Compound, Space group, System, Method, Remark, Result, experimental value
B82 Ni2In, -, -, rev-vdW-DF2, -, density of states within about 0.2 eV of the Fermi level 0.679 states/eV per atom, -
LuAuGe, "P63mc, hexagonal", +1.5% uniaxial strain along [11-20], AM05, doubtful, density of states within about 0.2 eV of the Fermi level 0.144 states/eV per atom, -
rock-salt SnSb, "Fm-3m, cubic", -, r²SCAN+rVV10, -, density of states within about 0.2 eV of the Fermi level 0.377 states/eV per atom; mean Fermi velocity 14.68 10⁵ m/s, -
CoNiGeSi, "Pm, monoclinic", -, LDA (VWN), -, density of states within about 0.2 eV of the Fermi level 0.366 states/eV per atom, -
Nb3Mo3CoAg, "R3, rhombohedral", "+1.5% biaxial strain in the (0001) plane, other dimensions held", DFT (PBE), -, "density of states within about 0.2 eV of the Fermi level 1.172 states/eV per atom; spin polarisation near the Fermi level 11.62 %; largest spin moment on one atom 1.031 μB; energy relative to the unstrained cell 8.879 meV/atom; mean in-plane stress, positive in tension 6.093 GPa", -
MnN, "Fm-3m, cubic", -, DFT (PBE), not the ground state, density of states within about 0.2 eV of the Fermi level 0.599 states/eV per atom; mean Fermi velocity 5.117 10⁵ m/s; spin polarisation near the Fermi level -20.40 %; largest spin moment on one atom 2.464 μB, "MnN (theta-MnN, tetragonally distorted NaCl type, I4/mmm): ordered moment 3.3 μB (for Mn, 300 K, neutron powder diffraction)"
SnSi3C2Ge2, "Pmm2, orthorhombic", +1.5% uniaxial strain along [010], TPSS, -, density of states within about 0.2 eV of the Fermi level 0.211 states/eV per atom, -
WTaGeSi3, "Cm, monoclinic", -, r2SCAN meta-GGA, -, density of states within about 0.2 eV of the Fermi level 0.221 states/eV per atom, -